Calculated properties

compound & symmetry & system & method & remark & result & lab value \\
\hline
D03-ordered triiron aluminide & - & - & PBE+D3 & - & volume 11 Å³/atom & - \\
lime (calcium oxide) & - & - & vdW-DF2 & - & formation energy -3.4 eV/atom & formation enthalpy = -634.92 kJ/mol (lime, 298.15 K) \\
Tl3PS4 & Pnma & - & BLYP & it relaxed far from the starting structure & computed band gap 2.4 eV & band gap = 2.2 eV (from P K emission and absorption edges, error 0.3 eV, X-ray emission and absorption) \\
BiCu$_3$S$_3$ & P2$_1$2$_1$2$_1$ & - & r2SCAN+D4 & the highest of several in any direction & LO phonon at Γ 355 cm⁻¹ & - \\
Cu$_2$Y & Imma & - & PET-OMat (a learned potential that was trained on PBE), at its own relaxed structure and not DFT's & - & formation energy -0.3 eV/atom & - \\
tetragonal zinc phosphide & - & r2SCAN-optimized structure & DD-r2SCANH with spin-orbit coupling & - & computed least direct gap 1.13 eV & band gap = 1.5 eV \\
monoclinic magnesium tungstate & - & - & rev-vdW-DF2 & without LO-TO splitting & highest zone-center phonon 896 cm-1 & highest zone-centre phonon = 916.8 cm⁻¹ (wolframite, highest Raman-active mode (Ag); infrared modes not listed, Raman spectroscopy) \\
sodium ditungstate & Cmce & - & PBE+D3 & D3 may have made this false; of the electrons alone, at long wavelengths & refractive index 1.80; birefringence 0.226 & - \\
KBOC & R3m & - & PBE & - & formation energy -2.4 eV/atom & - \\
YAuGe & P63mc & - & r2SCANh & - & volume 21 Å³/atom & volume = 20.52 Å³/atom (diffraction) \\
Al2SiO4(OH)2 & Pnma & - & B3LYP & - & volume 8 Å³/atom & - \\
rock-salt barium oxide & - & r2SCAN-optimized structure & G0W0 from r2SCAN & - & computed band gap 3.9 eV & band gap = 4.0 eV (rocksalt) \\
P$_2$S$_8$Zn$_3$ & P$\bar{4}$n2 & - & BLYP & - & formation energy -0.5 eV/atom & - \\
BGSe & Pc & structure relaxed with r2SCAN+rVV10 & r2SCAN0 & - & computed least direct gap 3.55 eV & band gap = 2.64 eV \\
C16 copper dialuminide & - & - & PBE+D3 & - & elastic constant C33 200 GPa; elastic constant C44 30.9 GPa; elastic constant C66 48.9 GPa & - \\
half-Heusler niobium iron antimonide & - & - & LDA & - & spin moment of Nb 0.00 μB; spin moment of Fe 0.00 μB & - \\